As measured, SrO (Fm-3m) has a shear modulus of 59 GPa (cubic, polycrystal, 293 K), a Young's modulus of 142.3 GPa (300 K, Hill average of single-crystal elastic constants), a C11 of 160.1 GPa (cubic, single crystal, 300 K), a C12 of 45 GPa (ultrasonic pulse-echo) and a C44 of 59.5 GPa (single crystal, 200 K). According to r2SCAN, rocksalt SrO (#225) has a polycrystalline shear modulus in the Voigt-Reuss-Hill approximation of 59.95 GPa, a polycrystalline Young's modulus (Hill) of 148.2 GPa, an elastic constant C11 of 185.0 GPa, an elastic constant C12 of 47.94 GPa and an elastic constant C44 of 54.83 GPa.
According to PET-MAD-S 1.6 (machine-learned potential), KRbLi2I4 (Amm2) (remark: doubtful: the cell and its end members may not have kept one structure) has a mixing enthalpy with respect to Cmcm RbLiI2 and Cmcm KLiI2 of 1.228 meV per atom.
According to HSE06, TlHF2 (#166) (+1% uniaxial strain along [0001]) has a calculated direct band gap of 5.647 eV.
At the r²SCAN+D3(BJ) level, ordered In1.5Al0.5O3 (#148) shows a heat of formation of -2.23 eV per atom.